First-principles data

Q: What does MACE-MPA-0 (machine-learned potential) give for BaO6PbSrZr (space group Pmmm) (remark: without LO-TO splitting)?
A: The maximum zone-center phonon frequency (no LO-TO splitting) is 699 cm⁻¹.

Q: What does r2SCAN meta-GGA give for BaCaO6Ti2 (space group I-42m) (remark: without LO-TO splitting)?
A: The maximum zone-center phonon frequency (no LO-TO splitting) is 794 cm⁻¹.

Q: What does GFN1-xTB (tight binding) give for wurtzite InN (space group P63mc) (-0.75% biaxial strain in the (0001) plane) (remark: without LO-TO splitting)?
A: The maximum zone-center phonon frequency (no LO-TO splitting) is 436 cm⁻¹.
When InN (F-43m) is measured, the highest zone-centre phonon is 457 cm⁻¹ (film, Raman scattering).

Task: estimate the PBE+D3(BJ) result for 1T-hafnium disulfide (space group P-3m1) (-2% (0001) biaxial strain) (remark: without LO-TO splitting).
Answer: maximum zone-center phonon frequency (no LO-TO splitting) 344 cm⁻¹
In experiments on unstrained HfS2 (P-3m1), the highest zone-centre phonon is 336 cm⁻¹ (single crystal, Raman scattering).

Q: What does DFT (PBE) give for KO6ScTi2 (space group P4/mmm) (remark: without LO-TO splitting)?
A: The maximum zone-center phonon frequency (no LO-TO splitting) is 809 cm⁻¹.

Task: estimate the GFN1-xTB (tight binding) result for GaAlAs2 (space group P3m1) (+1% biaxial strain in the (0001) plane) (remark: without LO-TO splitting).
Answer: maximum zone-center phonon frequency (no LO-TO splitting) 317 cm⁻¹

Q: What does DFT-LDA give for rutile-type nickel fluoride (+3% (001) biaxial strain) (remark: doubtful; without LO-TO splitting)?
A: The maximum zone-center phonon frequency (no LO-TO splitting) is 415 cm⁻¹.

Q: What does DFT (PBEsol) give for AlGa2N3 (space group I-4m2) (remark: without LO-TO splitting)?
A: The maximum zone-center phonon frequency (no LO-TO splitting) is 733 cm⁻¹.

Q: What does PET-OMAD-S (machine-learned potential) give for CuPt-ordered As2GaIn (-1% (0001) biaxial strain) (remark: without LO-TO splitting)?
A: The maximum zone-center phonon frequency (no LO-TO splitting) is 243 cm⁻¹.

Task: estimate the BLYP result for SiSn (space group Pmma) (remark: without LO-TO splitting).
Answer: maximum zone-center phonon frequency (no LO-TO splitting) 362 cm⁻¹

Task: estimate the CHGNet 0.3.0 (machine-learned potential) result for delta-tungsten mononitride (space group P-6m2) (+3% (0001) biaxial strain) (remark: without LO-TO splitting).
Answer: maximum zone-center phonon frequency (no LO-TO splitting) 395 cm⁻¹

Q: What does DFT (PBEsol) give for A15 vanadium-gallium (space group Pm-3n) (at p = 16 GPa) (remark: without LO-TO splitting)?
A: The maximum zone-center phonon frequency (no LO-TO splitting) is 304 cm⁻¹.

Q: What does PET-OMat-S (machine-learned potential) give for a 2D slab of SeTeW (isotropic in-plane strain of -0.5%) (remark: without LO-TO splitting)?
A: The maximum zone-center phonon frequency (no LO-TO splitting) is 277 cm⁻¹.

Task: estimate the DFT (PBEsol) result for RuTa2W (space group P4/mmm) (ε_[110] = -3%, uniaxial) (remark: without LO-TO splitting).
Answer: maximum zone-center phonon frequency (no LO-TO splitting) 206 cm⁻¹

Q: What does MACE-MPA-0 (machine-learned potential) give for Al2O6SnSr (space group R32) (remark: without LO-TO splitting)?
A: The maximum zone-center phonon frequency (no LO-TO splitting) is 753 cm⁻¹.

Q: What does CHGNet 0.3.0 (machine-learned potential) give for Al3Pt2 (space group P-3m1) (remark: without LO-TO splitting)?
A: The maximum zone-center phonon frequency (no LO-TO splitting) is 282 cm⁻¹.

Task: estimate the GFN1-xTB (tight binding) result for dhcp palladium (remark: without LO-TO splitting).
Answer: maximum zone-center phonon frequency (no LO-TO splitting) 188 cm⁻¹

Task: estimate the SevenNet-0 (machine-learned potential) result for CoPdSi2 (space group P21) (remark: without LO-TO splitting).
Answer: maximum zone-center phonon frequency (no LO-TO splitting) 358 cm⁻¹

Q: What does PET-OMat-S (machine-learned potential) give for CsYCd8 (space group C2/m) (remark: without LO-TO splitting)?
A: The maximum zone-center phonon frequency (no LO-TO splitting) is 144 cm⁻¹.

Q: What does r2SCAN meta-GGA give for WC-type molybdenum mononitride (+0.8% (0001) biaxial strain) (remark: without LO-TO splitting)?
A: The maximum zone-center phonon frequency (no LO-TO splitting) is 498 cm⁻¹.

Task: estimate the DFT (PBEsol) result for wurtzite mercury sulfide (remark: without LO-TO splitting).
Answer: maximum zone-center phonon frequency (no LO-TO splitting) 284 cm⁻¹
As measured, HgS (P3121) has a highest zone-centre phonon of 342 cm⁻¹ (Raman and infrared spectroscopy).

Q: What does SevenNet-0 (machine-learned potential) give for HfO2 (space group I41/amd) (on the lattice of TiO2) (remark: without LO-TO splitting)?
A: The maximum zone-center phonon frequency (no LO-TO splitting) is 851 cm⁻¹.
Experimentally, unstrained HfO2 (P21/c) has a highest zone-centre phonon of 773 cm⁻¹ (Raman scattering).

Task: estimate the PET-MAD-S 1.6 (machine-learned potential) result for BGaIn4N6 (space group Cm) (remark: without LO-TO splitting).
Answer: maximum zone-center phonon frequency (no LO-TO splitting) 764 cm⁻¹

Task: estimate the PET-OMat-S+D3(BJ) (machine-learned potential) result for t-tellurium (remark: without LO-TO splitting).
Answer: maximum zone-center phonon frequency (no LO-TO splitting) 134 cm⁻¹
Experimentally, it has a highest zone-centre phonon of 141.2 cm⁻¹ (powder, Raman).

Q: What does SevenNet-l3i5 (machine-learned potential) give for TaMoCo4 (space group F-43m) (remark: without LO-TO splitting)?
A: The maximum zone-center phonon frequency (no LO-TO splitting) is 359 cm⁻¹.

Task: estimate the r2SCAN meta-GGA result for Ruddlesden-Popper strontium orthotitanate (remark: without LO-TO splitting).
Answer: maximum zone-center phonon frequency (no LO-TO splitting) 563 cm⁻¹
Measurements on it find a highest zone-centre phonon of 578 cm⁻¹ (powder, Raman).

Task: estimate the DFT (PBEsol) result for Cu2MoTi (space group P4mm) (remark: without LO-TO splitting).
Answer: maximum zone-center phonon frequency (no LO-TO splitting) 245 cm⁻¹

Q: What does CHGNet 0.3.0 (machine-learned potential) give for hcp cobalt (remark: without LO-TO splitting)?
A: The maximum zone-center phonon frequency (no LO-TO splitting) is 168 cm⁻¹.

Task: estimate the DFT (PBE) result for PbS4Sn3 (space group R-3m) (remark: without LO-TO splitting).
Answer: maximum zone-center phonon frequency (no LO-TO splitting) 223 cm⁻¹

Q: What does PET-OMat-S (machine-learned potential) give for Ni2P2SrTi (space group R3m) (remark: without LO-TO splitting)?
A: The maximum zone-center phonon frequency (no LO-TO splitting) is 332 cm⁻¹.

Task: estimate the DFT (PBEsol) result for Hg4Ni (space group Im-3m) (at p = 4.5 GPa) (remark: without LO-TO splitting).
Answer: maximum zone-center phonon frequency (no LO-TO splitting) 249 cm⁻¹

Task: estimate the Stillinger-Weber (force field) result for Cd6SeTe5 (space group Cm) (remark: without LO-TO splitting).
Answer: maximum zone-center phonon frequency (no LO-TO splitting) 228 cm⁻¹